## ZnGeS3 (space group R-3)
GW (G0W0@r2SCAN) results
calculated VBM–CBM gap: 2.20 eV

## YCl$_{3}$ (yttrium(III) chloride) (space group P6$_{3}$/m)
GW (G0W0@PBE) results
calculated VBM–CBM gap: 6.16 eV

## Au$_{2}$SnBi (space group P$\bar{6}$m2), P$\bar{6}$m2-type order, 50% pairs of dissimilar atoms
r2SCAN+D3(BJ) results
remark: doubtful: it includes the strain energy of another functional's geometry
total energy with respect to the P3m1-ordered phase: 0.507 meV per atom

## Ge$_{2}$Sb$_{4}$SeTe$_{7}$ (space group Pm), under +3.38% shear between [010] and [001]
rev-vdW-DF2 results
remark: doubtful: the gap is so narrow that the bands may be crossed or inverted
calculated smallest direct gap: 0.216 eV

## D03 Fe$_{3}$Ge
GGA-PBEsol results
bulk modulus B: 222 GPa

## SrAg2Sn3 (space group P6/mmm)
PBEsol+D3(BJ) results
electronic density of states near the Fermi level (within about 0.2 eV): 0.350 states/eV per atom

## V$_{2}$CAs$_{2}$ (space group R$\bar{3}$m)
rev-vdW-DF2 results
enthalpy of formation: -0.42 eV per atom

## Pd$_{2}$PtC$_{2}$ (space group C2), (010) biaxial strain, ε$_{∥}$ = -4.5%, ε$_{⊥}$ = 0
HSE results
electronic density of states near the Fermi level (within about 0.2 eV): 0.236 states/eV per atom
E(ε) − E(0): 79.22 meV per atom
average in-plane normal stress (+ tensile, − compressive): -25.83 GPa

## BaCaAl2Bi4 (space group Imma)
GGA-PBEsol results
volume: 29.1 A^3/atom

## CrPd$_{9}$Ag$_{2}$ (space group P4/mmm), spin-paired calculation
TPSS results
electronic density of states near the Fermi level (within about 0.4 eV): 1.301 states/eV per atom

## GeC (germanium carbide) (space group R3m), cell parameters taken from SiC
HSE results
calculated VBM–CBM gap: 2.96 eV

## CaAg$_{2}$GeSSe$_{3}$ (space group P1)
GGA-PBEsol results
enthalpy of formation: -0.62 eV per atom

## LaY$_{2}$O$_{4}$ (space group Cmcm)
GGA-PBEsol results
volume: 14.5 A^3/atom

## MgMnSe$_{2}$ (space group P$\bar{4}$m2), (001) plane strained biaxially by -1%
mTASK results
net magnetization: 1.25 μB per atom

## Mn$_{5}$Fe$_{2}$Co$_{7}$ (space group P4/mmm)
r²SCAN results
net magnetization: 2.16 μB per atom

## δ-dinickel silicide, (100) plane strained biaxially by -0.75%
GGA-PBEsol results
volume: 10.6 A^3/atom
measured: unstrained Ni2Si (Pnma): volume = 10.92 Å³/atom (diffraction)

## VPt$_{4}$ (space group C2/m), cell parameters taken from VAu$_{4}$
HSE12s results
electronic density of states near the Fermi level (within about 0.4 eV): 0.920 states/eV per atom

## Cr$_{4}$ZrSe$_{8}$ (space group P$\bar{3}$m1), FM state
HSE results
largest on-site spin moment: 3.067 Bohr magnetons

## FeCoSi (space group Pnma), at 10 GPa
GGA-PBEsol results
volume: 9.9 A^3/atom

## IrAg$_{7}$ (space group Fm$\bar{3}$m), cell parameters taken from IrPd$_{7}$
GGA-PBEsol results
average distance from each atom to its closest neighbor: 2.733 angstrom
mean Ag-site bond distance (CN = 12): 2.733 angstrom

## rhombohedral Bi2Se3 (space group R-3m), +3% uniaxial strain along [1-100]
HSE06+D3 results
average lateral strain: -0.901 %

## FeGa$_{3}$ (iron trigallide) (space group P4$_{2}$/mnm), uniaxial strain ε = -1.5% along [100]
AM05 results
calculated smallest direct gap: 0.607 eV

## PbCd$_{4}$Se$_{2}$Te$_{3}$ (space group I$\bar{4}$m2)
r²SCAN results
enthalpy of formation: -0.55 eV per atom

## Ni$_{3}$Au$_{4}$ (space group I4/mmm), uniaxial strain ε = -1.2% along [100]
r²SCAN results
electronic density of states near the Fermi level (within about 0.2 eV): 0.740 states/eV per atom
degree of spin polarisation around E$_{F}$: -47.97 %
largest on-site spin moment: 0.684 Bohr magnetons

## MnFe$_{4}$Pt$_{3}$ (space group Pm), (001) plane strained biaxially by +1%
GGA-PBEsol results
net magnetization: 0.00 μB per atom

## AgCuBr$_{6}$ (space group P312)
DFT-LDA results
remark: doubtful: it relaxed to a cell whose proportions differ from the given one's by over 8%
volume: 23.4 A^3/atom

## CoPd$_{5}$ (space group R32), at 6 GPa
rSCAN results
electronic density of states near the Fermi level (within about 0.2 eV): 1.066 states/eV per atom
degree of spin polarisation around E$_{F}$: -72.62 %
largest on-site spin moment: 2.374 Bohr magnetons

## 1T-niobium(IV) telluride, uniaxial strain ε = -0.8% along [11$\bar{2}$0]
r²SCAN results
electronic density of states near the Fermi level (within about 0.2 eV): 0.614 states/eV per atom
mean magnitude of the group velocity on the Fermi surface: 4.667 10⁵ m/s

## CrN (chromium mononitride) (space group P6$_{3}$/mmc), uniaxial strain ε = -2% along [1$\bar{1}$00]
MACE-MPA-0 (machine-learned potential) results
E(ε) − E(0): 2.889 meV per atom
σ (uniaxial, tension positive): -6.036 GPa

## Na$_{4}$SeO$_{5}$ (space group I4)
HSE results
calculated smallest direct gap: 3.610 eV

## Cs$_{2}$PtTeO$_{6}$ (space group P$\bar{3}$m1)
r²SCAN results
bulk modulus B: 37 GPa

## InAlBSb$_{3}$ (space group Cc)
DFT-LDA results
volume: 25.8 A^3/atom